{"compound": "intermetallic Mn4HgPb", "space_group": "P-6m2", "system": "under biaxial strain of +2.4% in the (10-10) plane, other dimensions fixed", "method": "GGA-PBEsol", "remark": "doubtful", "energy relative to the unstrained cell [meV/atom]": 10.12}
{"compound": "cubic strontium titanium trioxide", "method": "GGA-PBEsol", "mean electronic relative permittivity": 6.357, "long-wavelength refractive index (mean over directions)": 2.521, "birefringence (extraordinary less ordinary index)": 0.000, "experiment": "electronic permittivity 5.1 (cubic perovskite, single crystal, ellipsometry), refractive index 2.2907 (at 1400 nm); SrTiO3 (phase not stated): size of the birefringence 0.001 (single crystal, 99% 18O-substituted, ferroelectric, approximate low-temperature maximum, zero field, rotating analyzer)"}